Simulation summary

| Formula | Symmetry | Case | Functional | Result | experimental value |
|---|---|---|---|---|---|
| cubic IrSn2 | Fm-3m | - | HSE12s | N(E) within ~0.2 eV of E_F 0.355 states/eV per atom; average electron speed at the Fermi level 8.816 10⁵ m/s | - |
| tetragonal BiSO | I4/mmm | - | SevenNet-0 (machine-learned potential) | Hill-averaged shear modulus G_H 20.02 GPa; Young's modulus (Voigt–Reuss–Hill average) 55.66 GPa; C11 131.5 GPa; C12 88.07 GPa; C13 60.72 GPa; C33 99.24 GPa | - |
| ScNb4Fe5 | P4/mmm | +2.4% uniaxial strain along [100], other dimensions held | vdW-DF2 | total magnetic moment per atom 0.29 Bohr magnetons per atom | - |
| triclinic CF5NS2 | P-1 | - | HSE06+D3 | lattice parameter along the a axis 4.842 Å; lattice constant b 7.323 Å; unit cell dimension c 7.945 Å; crystallographic density D_x 2.198 g/cm3; mean nearest-neighbour distance 1.492 Å; min. F–1NN distance 1.570 Å | a = 4.851, b = 7.407, c = 7.946 Å (single crystal, low-temperature single-crystal X-ray diffraction, on the paper's own axes) |
| orthorhombic ZnGaSnAs3 | Imm2 | - | DFT (LDA) | calculated bandgap 0.00 eV | - |
| 8H-silicon carbide | P63mc | sheared by +3.6% between the [11-20] and [1-100] axes | evGW0@r2SCAN | calculated bandgap 2.32 eV | unstrained SiC (8H, P63mc): band gap = 2.86 eV (indirect, exciton gap) |
| trigonal Al5InN2As4 | P3m1 | - | DFT-PBEsol | N(E) within ~0.4 eV of E_F 0.113 states/eV per atom | - |
| orthorhombic CO2 (carbon dioxide) | Pnma | under 2 GPa pressure | DFT (r2SCAN) | hole effective mass (harmonic mean over directions) 3.492 m_e | - |